When MnCoSn<sub>2</sub> in P6/mmm (ferromagnetic alignment) is calculated with HSE12s, the magnetic moment is 0.57 μB per atom.
We ran PBEsol on TiNiSi-type MnCoSi (under uniaxial strain of -2% in the [010] direction) and found that its magnetic moment is 1.06 μB per atom.
We ran r2SCAN on MnFePd3Ni3 in C2/m and found that its magnetic moment is 1.30 μB per atom.
When CuFeBr<sub>2</sub>I<sub>2</sub> in P1 (-2% equibiaxial strain in (010)) is calculated with r2SCAN, the magnetic moment is 0.00 μB per atom.
When Ni2Fe in P2/m (+3.6% shear strain between [010] and [001]) is calculated with optPBE-vdW, the magnetic moment is 1.27 μB per atom. Experiment gives unstrained Ni2Fe (alloy, Fm-3m) a saturation moment per atom of 1.444 μB (2 K, SQUID).
When CrPd<sub>9</sub>Au<sub>2</sub> in I4/mmm is calculated with PBEsol (remark: doubtful), the magnetic moment is 0.24 μB per atom.
We ran GAM on MnAl<sub>2</sub>SnO<sub>6</sub> in R3 and found that its magnetic moment is 0.50 μB per atom.
We ran PBEsol on Co<sub>2</sub>Cu<sub>5</sub>Al in R-3m (under uniaxial strain of +0.75% in the [0001] direction) and found that its magnetic moment is 0.39 μB per atom.
We ran PBEsol on VSi4C5 in R3m and found that its magnetic moment is 0.04 μB per atom.
We ran r²SCAN+SOC on Hf<sub>4</sub>Ta<sub>4</sub>MnFe<sub>7</sub> in P-43m and found that its magnetic moment is 0.21 μB per atom.
We ran AM05 on Co<sub>2</sub>Pt<sub>2</sub>PdNi in P4mm (-1.5% equibiaxial strain in (001)) and found that its magnetic moment is 0.90 μB per atom.
When CuCo<sub>3</sub>Al<sub>2</sub> in P4/mmm is calculated with HSE06, the magnetic moment is 0.48 μB per atom.
When Pu<sub>2</sub>Co in P-62m (+2.4% equibiaxial strain in (0001)) is calculated with r2SCAN (remark: doubtful: it relaxed to a cell whose proportions differ from the given one's by over 8%), the magnetic moment is 3.55 μB per atom.
We ran r2SCAN on NiMoF<sub>6</sub> in R-3 (under uniaxial strain of -1.2% in the [0001] direction) and found that its magnetic moment is 0.00 μB per atom.
We ran BEEF-vdW on Mo<sub>3</sub>MnSn<sub>2</sub>C<sub>2</sub> in P3m1 and found that its magnetic moment is 0.25 μB per atom.
We ran HSE06 on La<sub>2</sub>Co<sub>2</sub>ZnCd in P-3m1 (at the lattice parameters of La<sub>2</sub>Pd<sub>2</sub>ZnCd) and found that its magnetic moment is 0.60 μB per atom.